Crystal	Symmetry	Case	measured	Theory	Remark	Result
Ga7PAs4Sb2	Cm	neutral As-on-Ga antisite (site 5 of 7), 42-atom cell	-	DFT (LDA)	doubtful	net spin moment of the cell 0.291 μB; largest spin moment on one atom 0.059 μB
hexagonal molybdenum ditelluride	-	-	volume 24.96 Å³/atom (diffraction)	rev-vdW-DF2	-	volume 25.4 Å³/atom
WMoGe2Si2	P4mm	-	-	DFT (PBE)	-	formation energy -0.20 eV/atom
MnNi2Cl6	C2/m, #12	atomically thin sheet, 1L	-	rev-vdW-DF2	-	ionization energy 6.28 eV
GeSi11	Cm, #8	V_Si^{0} defect (site 9 of 11), supercell of 36 atoms	-	DFT (PBEsol)	-	mean outward shift of the defect site's first shell of neighbours -0.196 Å; largest shift of a host atom 0.228 Å
VMoGe4	P21/m, #11	(100) surface plane, 12.6 Å thick film	-	DFT (PBEsol)	-	work function 4.76 eV
rock-salt tin selenide	-	(110) surface plane, 12.6 Å thick film	bulk SnSe (Pnma): band gap 0.86 eV (300 K, indirect)	hybrid DFT (HSE06)	-	calculated band gap 0.99 eV
ZrTi3NbN5	I4mm, #107	S_N defect (next to 1 Nb and 5 Ti), 20% S doping	-	DFT (LDA)	-	density of states within about 0.4 eV of the Fermi level 0.422 states/eV per atom
lautite (CuAsS)	-	(010) surface plane, 7.5 Å thick film	-	WC	-	density of states within about 0.2 eV of the Fermi level 0.309 states/eV per atom
wurtzite aluminum nitride	-	Sc_Al defect, 1 of 18 replaced	undoped AlN (wurtzite, P63mc): band gap 6.2 eV (300 K, direct)	r2SCAN+rVV10	-	calculated widest gap near the Fermi level 4.724 eV; calculated gap between filled and empty levels 4.724 eV
cubic perovskite yttrium orthoaluminate	Pm-3m, #221	-	YAlO3 (Pnma): density 5.37 g/cm³ (298 K, Ce-activated)	DFT (PBE)	-	lattice constant a 3.717 Å; density 5.298 g/cm³; mean distance to the nearest neighbour 2.013 Å; mean distance from Y to its 12 nearest neighbours 2.629 Å
InSiGeNbO8	I-4m2, #119	-	-	DFT (PBEsol)	doubtful	mean distance from Ge to its 4 nearest neighbours 1.746 Å
Al2AsBi	R3m, #160	(11-20) surface plane, 6.4 Å thick film	-	DFT (PBEsol)	-	work function 4.62 eV
aluminum	-	film, in (001) orientation,, with a thickness of about 10 Å	-	DFT (PBEsol)	-	lattice constant a 2.839 Å; mean distance to the nearest neighbour 2.834 Å; height between the outermost atoms 8.074 Å
LaYGeI2	R3m, #160	-	-	PBE+D3(BJ)	-	calculated smallest direct gap 0.409 eV
SrPdZnSi2	I-4m2, #119	Au_Zn defect, 1 of 5 replaced	-	revPBE	doubtful: it includes the strain energy of another functional's geometry	substitution energy -0.35 eV
ordered GaAs0.5Sb0.5	P3m1, #156	Ga_As^{0} defect, supercell of 36 atoms	-	optB88-vdW	-	density of states within about 0.4 eV of the Fermi level 0.189 states/eV per atom
CaPd5	P6/mmm	Ti substituting for Ca, under +1.6% of biaxial strain in the (0001) plane, 1 in 6	-	DFT (r2SCAN)	-	density of states within about 0.4 eV of the Fermi level 0.811 states/eV per atom
3R-MoSSe	R3m	sheet, 2 layers	-	SevenNet-0+D3(BJ) (machine-learned potential)	-	cleavage energy 0.50 J/m2
SnHf3O8	P2, #3	-	-	DFT (PBEsol)	-	calculated band gap 3.73 eV
magnesium oxide	Fm-3m, #225	-	formation enthalpy -601.7 kJ/mol (298 K, Kubaschewski thermochemical tables)	DFT (PBE)	doubtful: it includes the strain energy of another functional's geometry	formation energy -2.68 eV/atom
C40 molybdenum disilicide	-	(0001) surface plane, 11.0 Å thick film	-	PET-OMat-S (machine-learned potential)	-	surface energy 1.67 J/m2
KMgZn3AsO3	Amm2	-	-	DFT (PBE)	doubtful: the cell and its end members may not have kept one structure	energy of mixing from KZn4AsO3 and KMg4AsO3 in the P-6m2 structure 5.840 meV/atom
PtHgPb4	I422, #97	(100) surface plane, 7.6 Å thick film	-	PET-OMat-S (machine-learned potential)	-	surface energy 0.31 J/m2